DFT results

Within PBE0-1/3, ZnAlPS in R3m (+2% biaxial strain in the (10-10) plane, other dimensions held) is found to have a calculated direct gap E$_g$,dir of 4.145 eV.
rhombohedral Lu2YAlO6 in R-3 was studied in LC-ωPBE, where its calculated direct gap E$_g$,dir equals 11.14 eV.
Within HSE, SnSc$_2$ZnN$_4$ in I$\bar{4}$, no. 82 is found to have a calculated direct gap E$_g$,dir of 3.830 eV.
zinc-blende InSb in F-43m was studied in HSE, where its calculated direct gap E$_g$,dir equals 0.293 eV. Measurements on it find a band gap of 0.17 eV (298 K, direct).
AlSbO$_4$ in P2/c, no. 13 (cell parameters taken from AlVO$_4$) was studied in DD-RSH-CAM+SOC, where its calculated direct gap E$_g$,dir equals 7.186 eV.
Within GW (G0W0@r2SCAN), Al$_3$In$_2$As$_2$Sb$_3$ in R3m, no. 160 (under biaxial strain of -4.5% in the (0001) plane, other dimensions fixed) is found to have a calculated direct gap E$_g$,dir of 1.495 eV.
Within HSE06+D3, PNO2F6 in C2/m is found to have a calculated direct gap E$_g$,dir of 5.753 eV.
Within MN12-SX, CaMoO4 in Cmcm is found to have a calculated direct gap E$_g$,dir of 5.507 eV. As measured, CaMoO4 (I41/a) has a band gap of 4.76 eV (single crystal, optical absorption edge).
Within DD-RSH-CAM+SOC, SnSTe in I212121 (-2% uniaxial strain along [100]) is found to have a calculated direct gap E$_g$,dir of 2.137 eV.
Ta$_2$BaO$_6$ in P4/mmm, no. 123 (cell parameters taken from SrTa$_2$O$_6$) was studied in r2SCANh, where its calculated direct gap E$_g$,dir equals 3.930 eV. Measurements on unstrained Ta2BaO6 (tetragonal, P4/mbm) find a band gap of 3.8 eV.
Within HSE, CaBaH$_2$O$_2$At$_2$ in Cm, no. 8 is found to have a calculated direct gap E$_g$,dir of 3.705 eV.
Within r2SCAN+D3(BJ)+SOC, AcMgGeBr in R$\bar{3}$m, no. 166 is found to have a calculated direct gap E$_g$,dir of 1.335 eV.
Ag2ZnSiS4 in I-4 (+0.8% uniaxial strain along [110]) was studied in HSE, where its calculated direct gap E$_g$,dir equals 2.950 eV, its ΔE vs. the undeformed cell equals 0.251 meV per atom and its longitudinal stress in uniaxial tension (+) or compression (−) equals 0.479 GPa. In experiments on unstrained Ag2ZnSiS4 (monoclinic, Pc), the band gap is 3.28 eV (direct).
Zr$_3$P$_2$O$_3$ in Cmcm, no. 63 was studied in B3PW91, where its calculated direct gap E$_g$,dir equals 1.581 eV.
ScAl2N3 in P3m1 was studied in HSE12, where its calculated direct gap E$_g$,dir equals 4.620 eV.
Within evGW@r2SCAN, Ga$_2$In$_3$P$_2$Sb$_3$ in C2, no. 5 (biaxially strained by +0.8% in the (010) plane) is found to have a calculated direct gap E$_g$,dir of 0.836 eV.